Formula & Space group & observed & Method & Cell volume per atom [Å^3/atom] \\
\hline
cotunnite-type CaF2 & - & CaF2 (Fm-3m): volume 13.50 Å³/atom (100 K, diffraction) & r2SCAN+rVV10 & 12.1 \\
Ga4P4Se3S13 & P1 & - & r2SCAN+rVV10 & 23.9 \\
Be(N3)Br & P21/c & - & r2SCAN+rVV10 & 16.1 \\
ordered Hf0.5Zr0.5 & Pnma & - & r2SCAN & 22.9 \\
Na2TiTeO6 & R3 & - & r2SCAN & 12.4 \\
ordered K0.5Na0.5Te & P6_3/mmc & - & r2SCAN+rVV10 & 37.0 \\
CaPtGe & I4_1md & CaPtGe (Pnma): volume 19.59 Å³/atom (diffraction) & PBEsol & 21.6 \\
YReC2 & P6_3/mmc & - & r2SCAN & 12.1 \\
inverse perovskite Ce3InN & - & - & r2SCAN & 24.9 \\
BaPtC3 & P-3m1 & - & r2SCAN & 17.3 \\
rutile TiO2 & - & volume 10.41 Å³/atom (diffraction) & r2SCAN+rVV10 & 10.3 \\
BiTaO4 & P21 & BiTaO4 (Pnna): volume 13.72 Å³/atom (diffraction) & r2SCAN+D3 & 13.7 \\
LaNiSbH2 & P6_3/mmc & - & r2SCAN & 14.7 \\
WS4 & C2 & - & r2SCAN+D4 & 21.0 \\
LiMg2Sn2 & I4/mmm & - & r2SCAN & 23.0 \\
VReO6 & C2 & - & r2SCAN+rVV10 & 16.5 \\
BiSn2Te2 & R-3m & - & r2SCAN & 33.0 \\
AgTl3Bi & Amm2 & - & r2SCAN & 28.3 \\
Ni5Be2H2 & I-4m2 & - & r2SCAN & 8.0 \\
BeSiP2 & P-4m2 & - & r2SCAN & 16.6 \\
In2ZrBr3Cl3 & R3 & - & r2SCAN+rVV10 & 29.7 \\
Ca3NH3 & Pm-3m & - & r2SCAN & 16.2 \\
ThSiH & Cmcm & - & r2SCAN+rVV10 & 16.5 \\
LuNiGa5 & P4/mmm & - & r2SCAN & 16.6 \\